When GaIn6P6Sb (space group R3m) is calculated with r2SCAN meta-GGA, the calculated E_gap is 0.00 eV.
When Pb4CdTe5 (space group I4/mmm) is calculated with HSEsol, the calculated E_gap is 0.60 eV.
We ran DFT-LDA on AgNi4Ca2Sb3 (space group P-4m2) and found that its calculated E_gap is 0.00 eV.
When Pb4H6Cl10Si4 (space group P-1) (-2.4% strain applied along the [100] axis) is calculated with GLLB-SC, the calculated E_gap is 3.36 eV.
When C4H16B5NO11 (space group P1) (under biaxial strain of +1.5% in the (001) plane) is calculated with HSE06+D3, the calculated E_gap is 7.19 eV.
We ran LAK on KH2PO3S (space group Cm) (under biaxial strain of +3% in the (001) plane) and found that its calculated E_gap is 5.03 eV.
We ran HSE06 hybrid DFT on NiPd2 (space group I4/mmm) (ferromagnetic (110) planes stacked antiferromagnetically) and found that its calculated E_gap is 0.00 eV.
When moganite (SiO2) (ε = +3% along [100], all other strain components zero) is calculated with HSE06 hybrid DFT, the calculated E_gap is 7.67 eV. Experiment gives unstrained SiO2 (amorphous) a band gap of 9.3 eV (photoconductivity).
We ran LAK on BiSnAu (space group P-43m) and found that its calculated E_gap is 0.00 eV.
When tetragonal SiS2 (space group I-42d) (at 6 GPa) is calculated with HSE06 hybrid DFT, the calculated E_gap is 3.36 eV.
We ran HSEsol on Ti3ZrSi3Ge (space group Pm) and found that its calculated E_gap is 0.00 eV.
When GeS2 (space group P42/nmc) (at 1 GPa) is calculated with HSE06+D3, the calculated E_gap is 2.43 eV. Experimentally, GeS2 (amorphous) at ambient pressure has an optical gap of 3.15 eV.
When Co4RuSi5 (space group Cmmm) is calculated with MVS, the calculated E_gap is 0.00 eV.
We ran HSE06 hybrid DFT on Mg2YSbO6 (space group R3) (+3.6% shear strain between [0001] and [1-100]) and found that its calculated E_gap is 5.33 eV.
We ran HSE06 hybrid DFT on AuAgCo4Zr6 (space group I4/mmm) and found that its calculated E_gap is 0.00 eV.
When C4H7BrClNS2 (space group Cc) is calculated with GLLB-SC, the calculated E_gap is 4.21 eV.
When C18H14O2Se2 (space group P-1) (under biaxial strain of +1.5% in the (010) plane) is calculated with GW (G0W0 from HSE06), the calculated E_gap is 2.34 eV.
We ran TPSS on MoV4Ti (space group F-43m) and found that its calculated E_gap is 0.00 eV.
We ran DD-r2SCANH on ZnSn2Mg3O6 (space group P4mm) (at p = 6 GPa) and found that its calculated E_gap is 2.89 eV.
We ran HSE06 hybrid DFT on Al2InBSb4 (space group P-4m2) (at the lattice parameters of InGa2BSb4) and found that its calculated E_gap is 0.45 eV.
We ran HSE06 hybrid DFT on SnSSe (space group Pm) and found that its calculated E_gap is 1.35 eV. Experimentally, SnSSe (alloy, P-3m1) has a band gap of 1.59 eV (nanostructure, diffuse reflectance).
We ran GW (G0W0 from r2SCAN) on Rb2SnPbAsBi (space group P3m1) (P3m1 configuration, 0% heteroatomic pairs) and found that its calculated E_gap is 0.41 eV.
We ran DFT-LDA on InPdCoHf (space group F-43m) and found that its calculated E_gap is 0.00 eV.
We ran HSEsol on Al4FeSc2Si2 (space group I4/mmm) and found that its calculated E_gap is 0.00 eV.
We ran HSE06 hybrid DFT on Ni2NbTaSi2 (space group Pmn21) (at p = 16 GPa) and found that its calculated E_gap is 0.00 eV.
When Zn3Mg3S4Se2 (space group P3m1) (+2% strain applied along the [1-100] axis) is calculated with TASK, the calculated E_gap is 3.58 eV.
We ran HLE16 on NiSeBr (space group C2/m) (on the lattice of PdSeBr) and found that its calculated E_gap is 0.29 eV.
We ran LDA (VWN) on Ti3Ru2Cu (space group P4/mmm) (+2.4% uniaxial strain along [001]) and found that its calculated E_gap is 0.00 eV.
When ZnMgHg2Se4 (space group Fmm2) is calculated with DFT-LDA (remark: doubtful: the gap is so narrow that the bands may be crossed or inverted), the calculated E_gap is 0.10 eV.
When double perovskite NbLa2LiO6 (under biaxial strain of -2.4% in the (001) plane) is calculated with HSE06 hybrid DFT, the calculated E_gap is 5.25 eV.
We ran PBEsol+DMFT on PbCo5 (space group Cmmm) and found that its calculated E_gap is 0.00 eV.
When Zn4TeSSe2 (space group Cm) (-1.2% uniaxial strain along [010]) is calculated with r2SCAN meta-GGA, the calculated E_gap is 1.34 eV.